{"formula": "BiCu₁₆P₁₅N₃₂", "sg": "I-4, no. 82", "xc": "r2SCANh", "magnetic moment per atom [μ_B/atom]": 0.00}
{"formula": "Ti₂Sn₃", "sg": "Cmce, no. 64", "xc": "RPBE", "remark": "−0.55 eV and +0.06 eV on other faces", "DFT (RPBE) adsorption energy for H* [eV]": -0.63}
{"formula": "Bi2SeS2", "sg": "R3m", "xc": "r2SCAN+D4", "formation energy from the elements [eV per atom]": -0.43}
{"formula": "Ti₅In", "sg": "Cmmm, no. 65", "xc": "r²SCAN", "average volume per atom [Å³/atom]": 18.0}
{"formula": "Y₃C₂", "sg": "P-3m1, no. 164", "xc": "r²SCAN", "average volume per atom [Å³/atom]": 21.3}
{"formula": "Nb₂SiC(10-11)", "sg": "P6₃/mmc, no. 194", "xc": "r²SCAN", "specific surface energy [J m⁻²]": 2.28}
{"formula": "Zn₅Al₂S₈", "sg": "I-4m2, no. 119", "case": "silver in an interstitial position", "xc": "a hydrogen-like model (on r2SCAN's band mass)", "remark": "a hydrogen-like estimate", "DD-RSH-CAM donor transition level below the conduction band minimum [eV]": 0.05, "deepest defect level from the nearest band edge (DD-RSH-CAM) [eV]": 0.05}
{"formula": "TlGaTe₂", "sg": "I4/mcm, no. 140", "case": "neutral thallium vacancy", "xc": "r2SCAN+rVV10", "change in net spin moment caused by a single vacancy [Bohr magnetons]": 0.00}
{"formula": "Sr2Bi2Se5", "sg": "P-3m1", "case": "interstitial H", "xc": "r2SCAN+rVV10, against HSE06's band edges", "ionization energy of the deepest defect level, measured from the nearer band edge [eV]": 0.08, "position of the defect's donor level below E_CBM [eV]": 0.08, "acceptor level above the VBM [eV]": 1.16, "formation energy of H_i⁺ at the VBM [eV]": 0.42}
{"formula": "BaS₃(101)", "sg": "P-42₁m, no. 113", "xc": "the study of adsorption in HSE06 (starting from r2SCAN's structures)", "HSE06 adsorption energy of H [eV]": 0.47}
{"formula": "Sr2Mg(BO3)2", "sg": "C2/m", "xc": "r²SCAN", "average volume per atom [Å³/atom]": 11.3, "lab value": "volume = 11.35 Å³/atom (113 K, diffraction)"}
{"formula": "defect chalcopyrite ZnGa₂Te₄", "xc": "HSE06", "calculated bandgap energy [eV]": 1.82, "lab value": "band gap = 1.35 eV (defect chalcopyrite, 298 K, structure uncertain)"}
{"formula": "Nb₆Ni₇ μ phase(0001)", "xc": "RPBE", "remark": "on the NbNi side of (0001), with the saddle 1.47 eV below the gas", "E_a(CO₂(g) dissociative adsorption, RPBE) [eV]": 0.00}
{"formula": "CePtZn", "sg": "Pnma", "xc": "r²SCAN", "formation energy from the elements [eV per atom]": -0.94}
{"formula": "Tl3TaS4", "sg": "I-43m", "xc": "HSE06", "calculated minimum direct band gap [eV]": 3.37, "calculated band gap with SOC [eV]": 2.74, "lab value": "optical gap = 2.6 eV (optical transmittance edge), band gap = 2.6 eV"}
{"formula": "Ag₂SeCl₆", "sg": "R-3, no. 148", "xc": "HSE06", "calculated bandgap energy [eV]": 3.27}